compound, symmetry, system, theory, remark, result, lab value
(041)-oriented NbW₂B surface, Cmcm, -, PBEsol, -, surface energy 3.93 J m-2, -
NaTi2Cl6, C2/m, -, r2SCAN+U, -, ρ 2.55 g cm⁻³; formation energy with respect to competing phases -12 meV/atom, -
Sn5O6, P2/c, -, r2SCAN+rVV10, -, shear modulus 30 GPa; elastic modulus (E) 71 GPa, -
KHTe₂O₆F₂, P1, -, r2SCAN+rVV10, -, computed bandgap energy 3.27 eV, -
(111)-oriented half-Heusler HfRhSb surface, -, -, r2SCAN, may be polar, surface energy 1.91 J m-2, -
MoSi₂N₄, P6₃/mmc, -, r2SCAN+rVV10, -, magnetization M 0.00 μB per atom, -
dibismuth tritelluride (Bi₂Te₃), P3̄c1, -, optB86b-vdW, -, ρ 7.29 g cm⁻³; formation energy with respect to competing phases 18 meV/atom, Bi2Te3 (R-3m): density = 7.8587 g/cm³
Cu₂WTe₄, P4̄2m, -, r2SCAN+rVV10, -, ρ 6.88 g cm⁻³; cohesive energy per atom 3.85 eV/atom, -
BiGeBO₅, P3₁, -, DD-RSH-CAM with spin-orbit coupling, -, computed lowest direct band-to-band transition energy minus band gap in DD-RSH-CAM 0.14 eV, -
YbIrGaGe, Pnma, -, r2SCAN, the magnetic order is undecided, largest site-resolved magnetic moment 0.30 μ_B; μ_0M 0.00 T; magnitude of the spin polarization at the Fermi level 0.00 %; E(lowest non-FM order) − E(FM) 0.0 meV per magnetic atom, -
Ga₆Te₅Se, Cmc2₁, start: r²SCAN, G0W0@r2SCAN, -, minimum direct band gap E_g (G0W0 on r2SCAN) 1.63 eV; direct QP gap minus fundamental QP gap (G_0W_0 from r2SCAN) 0.11 eV, -
(010)-oriented CsTl₃F₄ surface, Pm, -, r2SCAN+rVV10, -, surface energy 0.22 J m-2, -
Y₃Ni₂RhAs₃, Cmcm, -, r2SCAN, -, enthalpy of formation -1.19 eV/atom, -
Lu₂Ni₂O₇, Fd3̄m, -, r2SCAN+U, -, magnetization M 0.00 μB per atom, -
Ca3C16IBr, R3m, -, r2SCAN+rVV10, -, enthalpy of formation -0.34 eV/atom, -
RbSbTe2, R-3m, -, r2SCAN+rVV10, -, magnetization M 0.00 μB per atom, -
LaNbO4, P21/c, -, HSE06, -, computed E_g (direct) 4.83 eV, "LaNbO4 (monoclinic fergusonite, C2/c): band gap = 4.35 eV (powder, UV-vis diffuse reflectance)"
KSc3In2Se6, C2/m, -, r2SCAN+rVV10, -, shear modulus 30 GPa; elastic modulus (E) 73 GPa, -
Ba₄O₃(O₂), R3̄m, -, r2SCAN, -, ρ 5.54 g cm⁻³; formation energy with respect to competing phases 155 meV/atom; cohesive energy per atom 4.86 eV/atom, -
WBSe₃, P3̄m1, -, rev-vdW-DF2, -, ρ 7.61 g cm⁻³; formation energy with respect to competing phases 6 meV/atom, -
titanium(II) chloride (TiCl₂), P6₃/mmc, -, r2SCAN+D4, -, shear modulus 20 GPa; elastic modulus (E) 48 GPa, -
TbLu₃Br₆, P2/m, -, HSE06, 4f levels left out, computed E_g (direct) 1.24 eV, -
Cd4ZnTe5, R3m, -, HSE06+D3, -, computed E_g (direct) 1.68 eV; computed fundamental gap including spin–orbit effects 1.38 eV; ρ 5.94 g cm⁻³; formation energy with respect to competing phases 13 meV/atom, "Cd0.8Zn0.2Te (alloy, F-43m): optical gap = 1.57 eV (300 K, transmission cut-on energy, optical transmission); Cd4ZnTe5 (alloy, F-43m): band gap = 1.57 eV (300 K, optical transmission cut-on)"
(120)-oriented perovskite gadolinium orthogallate surface, -, -, r2SCAN, -, surface energy 1.48 J m-2, -